DFT results

At the hybrid DFT (HSE06) level, trigonal SrMnCr2O8 in P-3m1, No. 164 shows a sizes of the largest moments within atomic spheres (Mn) of 4.12 μB and a sizes of the largest moments within atomic spheres (Cr) of 0.14 μB.

At the hybrid DFT (HSE06) level, monoclinic Mg3FeCl8 in C2/m, No. 12 shows a sizes of the largest moments within atomic spheres (Fe) of 3.62 μB.

At the hybrid DFT (HSE06) level, orthorhombic Ag2V3SbS6 in Amm2, No. 38 shows a sizes of the largest moments within atomic spheres (V) of 1.14 μB.

According to hybrid DFT (HSE06), rhombohedral BaCo(SeO4)2 in R-3, No. 148 has a sizes of the largest moments within atomic spheres (Co) of 2.66 μB.

At the hybrid DFT (HSE06) level, orthorhombic K5TiCl8 in Cmmm, No. 65 shows a sizes of the largest moments within atomic spheres (Ti) of 0.84 μB.

At the hybrid DFT (HSE06) level, triclinic Rb2IBr8 in P-1, No. 2 shows a sizes of the largest moments within atomic spheres (I) of 0.24 μB and a sizes of the largest moments within atomic spheres (Br) of 0.11 μB.

According to hybrid DFT (HSE06), CoTiI6 in C2/m has a sizes of the largest moments within atomic spheres (Co) of 2.61 μB.

According to hybrid DFT (HSE06), tetragonal La2TiZnAs2O2 in P-4m2, No. 115 has a sizes of the largest moments within atomic spheres (Ti) of 1.03 μB.

According to hybrid DFT (HSE06), trigonal YNiPuO6 in P-31c, No. 163 has a sizes of the largest moments within atomic spheres (Ni) of 1.70 μB, a sizes of the largest moments within atomic spheres (Pu) of 1.35 μB and a sizes of the largest moments within atomic spheres (O) of 0.14 μB.

According to hybrid DFT (HSE06), Ca3Cr2O7 in Cmc21 has a sizes of the largest moments within atomic spheres (Cr) of 1.63 μB.

According to hybrid DFT (HSE06), rhombohedral Rb6(PF6)F6 in R-3, No. 148 has a sizes of the largest moments within atomic spheres (F) of 0.16 μB.

At the hybrid DFT (HSE06) level, Sc2Ti4O9 in Cc shows a sizes of the largest moments within atomic spheres (Ti) of 0.66 μB.

In the lab, TbFe3(BO3)4 (P3121) shows an ordered moment of 4.4 μB (for Fe, roughly, at 2 K, by neutron diffraction, on a powder). At the hybrid DFT (HSE06) level, TbFe3(BO3)4 in P3121 (remark: 4f moments left out) shows a sizes of the largest moments within atomic spheres (Fe) of 4.08 μB.

According to hybrid DFT (HSE06), triclinic FeB2O4 in P-1, No. 2 has a sizes of the largest moments within atomic spheres (Fe) of 3.49 μB.

According to hybrid DFT (HSE06), tetragonal V3As2O9 in P4bm, No. 100 has a sizes of the largest moments within atomic spheres (V) of 0.72 μB and a sizes of the largest moments within atomic spheres (O) of 0.11 μB.

According to hybrid DFT (HSE06), CaTiV(PO4)3 in Cc has a sizes of the largest moments within atomic spheres (V) of 1.51 μB.

At the hybrid DFT (HSE06) level, triclinic Rb2ZnCo3F12 in P-1, No. 2 shows a sizes of the largest moments within atomic spheres (Co) of 3.19 μB and a sizes of the largest moments within atomic spheres (F) of 0.12 μB.

At the hybrid DFT (HSE06) level, Fr2Mn3Cl8 in C2/m shows a sizes of the largest moments within atomic spheres (Mn) of 4.50 μB.

At the hybrid DFT (HSE06) level, PbO2 in P21/m shows a sizes of the largest moments within atomic spheres (O) of 0.60 μB.

At the hybrid DFT (HSE06) level, Ag5PdF8 in I-4 shows a sizes of the largest moments within atomic spheres (Ag) of 0.57 μB.

At the hybrid DFT (HSE06) level, orthorhombic Li2Fe2SiO6 in C222, No. 21 shows a sizes of the largest moments within atomic spheres (Fe) of 3.79 μB and a sizes of the largest moments within atomic spheres (O) of 0.11 μB.

According to hybrid DFT (HSE06), hexagonal Rb2BO3 in P6_3/mmc, No. 194 has a sizes of the largest moments within atomic spheres (O) of 0.23 μB.

At the hybrid DFT (HSE06) level, cubic Mg3VO4 in Pm-3m, No. 221 shows a sizes of the largest moments within atomic spheres (V) of 2.19 μB.

At the hybrid DFT (HSE06) level, orthorhombic NiInO3 in Pnma, No. 62 shows a sizes of the largest moments within atomic spheres (Ni) of 1.15 μB.

According to hybrid DFT (HSE06), tetragonal Tl2VCl4 in I4/mmm, No. 139 has a sizes of the largest moments within atomic spheres (V) of 2.46 μB.

At the hybrid DFT (HSE06) level, monoclinic RbMnIBr2 in P2_1/m, No. 11 shows a sizes of the largest moments within atomic spheres (Mn) of 4.42 μB.

At the hybrid DFT (HSE06) level, KCo2PdCl8 in P-1 shows a sizes of the largest moments within atomic spheres (Co) of 2.55 μB and a sizes of the largest moments within atomic spheres (Pd) of 0.53 μB.

According to hybrid DFT (HSE06), rhombohedral LaCr3(BO3)4 in R32, No. 155 has a sizes of the largest moments within atomic spheres (Cr) of 2.45 μB.

According to hybrid DFT (HSE06), monoclinic MgCr3O(PO4)3 in P2_1/m, No. 11 has a sizes of the largest moments within atomic spheres (Cr) of 2.47 μB.

Experimentally, MnF2 (rutile, P42/mnm) has an ordered moment of 5 μB (for Mn). According to hybrid DFT (HSE06), cubic MnF2 in Fm-3m, No. 225 has a sizes of the largest moments within atomic spheres (Mn) of 4.41 μB.

According to hybrid DFT (HSE06), triclinic V6O7F5 in P1, No. 1 has a sizes of the largest moments within atomic spheres (V) of 1.53 μB.

At the hybrid DFT (HSE06) level, monoclinic CuV2(PO4)3 in C2, No. 5 shows a sizes of the largest moments within atomic spheres (V) of 1.39 μB and a sizes of the largest moments within atomic spheres (Cu) of 0.71 μB.